DFT results

Compound & Symmetry & Case & experimental value & Functional & Remark & Result \\
\hline
Ru2Ni5Ge2Si2 & P3m1 & - & - & MACE-MPA-0 (machine-learned potential) & - & isotropic shear modulus μ (Hill approximation) 39.16 GPa; E$_{Hill}$ 109.0 GPa; single-crystal elastic constant C11 274.5 GPa; single-crystal elastic constant C12 179.6 GPa; single-crystal elastic constant C13 103.8 GPa; single-crystal elastic constant C33 220.5 GPa \\
α-CsSnI3 & Pm-3m & -0.8% uniaxial strain along [001] & - & r²SCAN+SOC & - & energy relative to the unstrained structure 0.406 meV atom⁻¹; longitudinal stress in uniaxial tension (+) or compression (−) -0.337 GPa \\
Si5C4Ge & I-4 & +1% biaxial strain in the (001) plane, other dimensions held & - & rSCAN & - & calculated min. direct gap 1.451 eV \\
orthorhombic PbSi$_{2}$C$_{3}$ & Imm2, No. 44 & - & - & WC & - & conduction-band effective mass 0.30 m0 \\
Sc3InN4 & Pm-3m & - & - & DFT (LDA) & - & isotropic shear modulus μ (Hill approximation) 148.2 GPa; E$_{Hill}$ 362.6 GPa; single-crystal elastic constant C11 403.1 GPa; single-crystal elastic constant C12 125.9 GPa; single-crystal elastic constant C44 155.0 GPa \\
tetragonal MoTi$_{2}$VSi$_{8}$ & P4/mmm, No. 123 & - & - & PET-OMat-S (machine-learned potential) & - & softest optical mode frequency at q = 0 (negative if unstable) 102.9 cm-1 \\
trigonal ordered Ga$_{0.625}$Al$_{0.375}$Se & P3m1, No. 156 & - & - & PET-OMat-S+D3(BJ) (machine-learned potential) & without LO-TO splitting & highest Γ-point phonon frequency 407 cm-1 \\
GaAlP2 & P3m1 & - & - & DFT-PBEsol & - & V/N 20 Å³ per atom \\
TiSn3S8 & Pm & +0.8% biaxial strain in the (001) plane & - & PBE+D3(BJ) & - & length of lattice vector a 6.351 Å; cell parameter along the b axis 3.622 Å; c-axis length 11.40 Å; density 4.182 g/cc; mean nearest-neighbor separation 2.526 Å; smallest first-neighbour distance of tin 2.549 Å \\
LaFeSi & P4/nmm & -3% uniaxial strain along [001] & - & SevenNet-0 (machine-learned potential) & - & energy relative to the unstrained structure 2.625 meV atom⁻¹; longitudinal stress in uniaxial tension (+) or compression (−) -1.417 GPa \\
gamma-silicon nitride & Fd$\bar{3}$m, No. 227 & - & band gap 4.8 eV (cubic spinel, powder, soft X-ray absorption and emission spectroscopy) & revPBE & - & calculated min. direct gap 3.337 eV \\
Bi$_{2}$Te$_{2}$S & - & two-dimensional crystal & - & PW91 & - & m$_{h}$* (harmonic average over directions) 0.362 m0 \\
Ge3HfO8 & Immm & - & - & DFT-PBE & - & calculated min. direct gap 1.266 eV \\
hexagonal CuCaP & P6$_{3}$/mmc, No. 194 & uniaxial [0001] strain of +1.5% & - & revTPSS & - & DOS near E$_{F}$ (about ±0.2 eV) 0.177 states/eV per atom \\
monoclinic VTa$_{3}$O$_{10}$ & Pm, No. 6 & ε$_{biax}$ = -1.6% in the (001) plane & - & DFT-PBEsol & - & length of lattice vector a 3.817 Å; cell parameter along the b axis 3.730 Å; c-axis length 12.88 Å; density 6.829 g/cc; mean nearest-neighbor separation 1.856 Å; smallest first-neighbour distance of tantalum 1.871 Å \\
CsCl-type PdLi & - & - & volume 13.31 Å³/atom (diffraction) & DFT-PBE & - & V/N 13 Å³ per atom \\